{"compound": "CaScGe2", "space_group": "Amm2", "method": "r2SCAN meta-GGA", "ΔHf [eV/atom]": -0.73}
{"compound": "MgZnO2", "space_group": "R3m", "system": "+2.4% biaxial strain in the (10-10) plane", "method": "MS-B86bl", "ΔE vs. the undeformed cell [meV atom⁻¹]": 8.800, "average in-plane stress (tensile positive) [GPa]": 4.343}
{"compound": "CaPt2GaGe", "space_group": "I4mm", "method": "PET-OMat-S (machine-learned potential)", "lowest optical phonon frequency at Γ (imaginary shown as negative) [cm-1]": 72.04}
{"compound": "ZrWS2Te2", "space_group": "P3m1", "system": "at 4 GPa", "method": "rVV10", "lowest optical phonon frequency at Γ (imaginary shown as negative) [cm-1]": 29.21}
{"compound": "Pt5S3Se5Te2", "space_group": "P3m1", "system": "at 2 GPa", "method": "rVV10", "average volume per atom [A^3/atom]": 21.0}
{"compound": "GaAlAsBi", "space_group": "P3m1", "method": "r2SCAN meta-GGA", "ΔHf [eV/atom]": -0.20}
{"compound": "HfSb2", "space_group": "P4/nmm", "method": "r2SCAN meta-GGA", "electronic density of states near the Fermi level (within about 0.2 eV) [states/eV per atom]": 0.353, "Drude plasma energy ħω_p averaged over directions [eV]": 4.393, "bare in-plane plasma frequency ωp,ab [eV]": 5.130, "ħω_p,c [eV]": 2.293, "direction-averaged ρλ [10⁻¹⁶ Ω m²]": 18.61, "in-plane ρ0 × λ (⊥ c) [10⁻¹⁶ Ω m²]": 14.24}
{"compound": "NiGa2Al6", "space_group": "P-62m", "method": "GGA-PBEsol", "electronic density of states near the Fermi level (within about 0.2 eV) [states/eV per atom]": 0.226}
{"compound": "MoNi2Ru", "space_group": "P4/mmm", "method": "GGA-PBEsol", "ΔHf [eV/atom]": 0.09}
{"compound": "calcium pyrovanadate", "space_group": "C2/m", "method": "TASK", "remark": "doubtful", "electron band mass [mₑ]": 2.65}
{"compound": "KNaSnF6", "space_group": "P312", "method": "GGA-PBEsol", "lowest optical phonon frequency at Γ (imaginary shown as negative) [cm-1]": 65.84, "orientationally averaged electronic relative permittivity εr,∞": 1.884, "orientationally averaged refractive index in the long-wavelength limit": 1.373, "double refraction (ne − no)": -0.017}
{"compound": "C40 TaSi2", "space_group": "P6422", "method": "HSE06 hybrid DFT", "electronic density of states near the Fermi level (within about 0.2 eV) [states/eV per atom]": 0.279}
{"compound": "scheelite-type CaMoO4", "space_group": "I41/a", "system": "-2% biaxial strain in the (001) plane", "method": "GGA-PBEsol", "calculated smallest valence-to-conduction band gap at the same k-point [eV]": 3.379, "experiment": "unstrained CaMoO4 (tetragonal scheelite, I41/a): band gap 4.5 eV (single crystal, optical absorption)"}
{"compound": "BeHgMgTe3", "space_group": "Imm2", "method": "r2SCAN meta-GGA", "lowest optical phonon frequency at Γ (imaginary shown as negative) [cm-1]": 26.72}
{"compound": "cubic perovskite barium zirconate", "system": "+2% uniaxial strain along [001], other dimensions held", "method": "GGA-PBEsol", "remark": "without LO-TO splitting", "highest Γ-point phonon frequency [cm-1]": 498, "experiment": "unstrained BaZrO3 (cubic perovskite, Pm-3m): highest zone-centre phonon 516 cm⁻¹ (single crystal, infrared reflectivity with Kramers-Kronig analysis)"}
{"compound": "Sc4Sb3Se", "space_group": "Pm-3m", "system": "on the lattice of Sc4As3Se", "method": "GGA-PBEsol", "calculated band gap [eV]": 0.00}
{"compound": "LaFeMnSi2", "space_group": "I-4m2", "method": "r2SCAN meta-GGA", "remark": "doubtful; without LO-TO splitting", "highest Γ-point phonon frequency [cm-1]": 373}
{"compound": "CaPb3", "space_group": "Pm-3m", "method": "DFT-LDA", "average volume per atom [A^3/atom]": 27.5, "experiment": "volume 29.25 Å³/atom (diffraction)"}
{"compound": "Li3UO4", "space_group": "I4/mmm", "method": "r2SCAN meta-GGA", "ΔHf [eV/atom]": -2.82}
{"compound": "Ca4MgTe5", "space_group": "Immm", "system": "+1% biaxial strain in the (001) plane", "method": "DFT-LDA", "ΔE vs. the undeformed cell [meV atom⁻¹]": 1.673, "average in-plane stress (tensile positive) [GPa]": 0.897}
{"compound": "CaScCu2Al2", "space_group": "P-3m1", "method": "r2SCAN meta-GGA", "ρab (phonon-limited, 300 K) [uOhm cm]": 16.83, "phonon-limited electrical resistivity ρc at 300 K [uOhm cm]": 24.76, "total EPC strength λ": 0.294, "electronic MFP λe (T = 300 K) [nm]": 9.171}
{"compound": "Au3Ga3S3Te2Se", "space_group": "P31m", "method": "r2SCAN meta-GGA", "remark": "doubtful: it includes the strain energy of another functional's geometry", "ΔHf [eV/atom]": -0.30}
{"compound": "Zn7Se4S2Te", "space_group": "Cm", "method": "mBEEF", "calculated smallest valence-to-conduction band gap at the same k-point [eV]": 1.532}
{"compound": "K6OTe2", "space_group": "Fm-3m", "method": "GGA-PBEsol", "electron band mass [mₑ]": 0.27}
{"compound": "CaSc2TiO6", "space_group": "R-3", "method": "PBEsol+U", "average volume per atom [A^3/atom]": 13.1}
{"compound": "Nb2Co", "space_group": "I4/mcm", "method": "BEEF-vdW", "average volume per atom [A^3/atom]": 15.7}
{"compound": "L21 ScCo2Sn", "system": "at 20 GPa", "method": "optB88-vdW+SOC", "electronic density of states near the Fermi level (within about 0.2 eV) [states/eV per atom]": 0.395, "largest local magnetic moment (spin contribution) [μB]": 0.574, "maximum absolute m_orb over all atomic sites [μB]": 0.023, "experiment": "ScCo2Sn (Fm-3m) at ambient pressure: ordered moment 0.55 μB (for Co, magnetization at 5 K)"}
{"compound": "VPd3", "space_group": "Pm-3m", "system": "+2.4% biaxial strain in the (111) plane, other dimensions held", "method": "HSE06 hybrid DFT", "remark": "not the ground state", "electronic density of states near the Fermi level (within about 0.2 eV) [states/eV per atom]": 0.380, "spin polarization near the Fermi level [%]": 11.91, "largest local magnetic moment (spin contribution) [μB]": 1.971, "ΔE vs. the undeformed cell [meV atom⁻¹]": 2.148, "average in-plane stress (tensile positive) [GPa]": 8.978}
{"compound": "HfZrSe2Te2", "space_group": "C2/m", "system": "-2.4% biaxial strain in the (100) plane, other dimensions held", "method": "r²SCAN+D3(BJ)", "lowest optical phonon frequency at Γ (imaginary shown as negative) [cm-1]": 66.08}
{"compound": "FeNi2Te4", "space_group": "C2/m", "method": "PBEsol+DMFT", "maximum long-time d-shell magnetic moment in the paramagnetic phase [μB]": 0.721, "largest instantaneous d-shell magnetic moment [μB]": 1.817, "quasi-particle mass in units of the bare band mass": 1.523}
{"compound": "In3Ga5P2As6", "space_group": "R3m", "system": "+1.2% shear strain between [1-100] and [0001]", "method": "GGA-PBEsol", "remark": "without LO-TO splitting", "highest Γ-point phonon frequency [cm-1]": 348}
{"compound": "YZn3", "space_group": "Pm-3m", "method": "DFT-LDA", "average volume per atom [A^3/atom]": 17.6, "experiment": "YZn3 (Pnma): volume 18.62 Å³/atom (diffraction)"}